Calculated properties

Crystal; Symmetry; Case; Functional; Remark; Theoretical energy gap [eV]; experiment
trigonal WNbC; P3m1; ε_[11-20] = -0.5%, uniaxial; PBEsol; -; 0.00; -
orthorhombic Ti2ZrBa3O9; Pmm2; at 6 gigapascals; HSE06; -; 3.65; -
tetragonal Ti2LaNaO6; P4/mmm; -; PBEsol; -; 1.96; -
rhombohedral ordered Sc0.8Al0.2N; R-3m; -; PBEsol; doubtful: the gap is so narrow that the bands may be crossed or inverted; 0.03; -
cubic Ti2LaCaO6; Fm-3m; -; BLYP; -; 0.00; -
cubic HgLu2S4; Fd-3m; -; HSE06@PBE; -; 1.31; -
tetragonal rutile SnO2; -; ε_[001] = -2%, uniaxial; PBE0@PBE; -; 3.58; unstrained SnO2 (P42/mnm): band gap = 3.6 eV (bulk)
Pb2BiTaO6; Amm2; -; HSE06@PBE; -; 2.37; -
monoclinic LiInS; C2/m; at 4 gigapascals; r2SCAN; -; 0.00; -
trigonal ordered AlSe0.5S0.5; P-3m1; in the unit cell of Ga2SeS; PBE+D3(BJ); -; 1.03; -
TaN; P-62m; -3% biaxial strain in the (0001) plane; LDA; -; 0.00; unstrained TaN (ε, hexagonal, P-62m): band gap = 0 eV (a metal, no gap)
trigonal ordered Ta1.5Nb0.5CN; P3m1; -; revPBE; -; 0.00; -
orthorhombic ZrMoCSn; Pmm2; -; PBEsol; -; 0.00; -
rhombohedral ordered CdSe0.5Te0.5; R3m; +1% isotropic strain within the (0001) plane; PBE+D3(BJ); -; 0.20; -
Bi2Te2O; -; sheet; HSE06@PBE; -; 1.45; -
monoclinic FeBi2ScO6; C2/m; -; PBEsol; -; 0.00; -
orthorhombic ordered Sc0.75Ga0.25N; Cmmm; -; PBE0; -; 2.21; -
trigonal Nb2TaNa3O9; P-3m1; -; HSE06@PBE; -; 3.67; -
monoclinic ordered Ga0.75Al0.25N; Pm; -3% isotropic strain within the (001) plane; PBE+D3; -; 2.53; Ga0.75Al0.25N (alloy, P63mc): band gap = 3.95 eV (film, 106 nm, 300 K, spectroscopic ellipsometry)
CaC2-II; C2/c; -; HSE06@PBE; -; 3.16; -
rhombohedral ordered InP0.5As0.5; R3m; -; HSE06; -; 0.58; -
B1 PbTe; -; -; WC; -; 0.63; band gap = 0.32 eV (rock salt, 300 K)
rhombohedral Li2SbNbO6; R-3; ε_[0001] = +0.75%, uniaxial; HSE06@PBE; -; 4.70; -
cubic diamond (C); -; +1.5% isotropic strain within the (001) plane; PBEsol; -; 3.50; unstrained C (diamond, Fd-3m): band gap = 5.5 eV (300 K)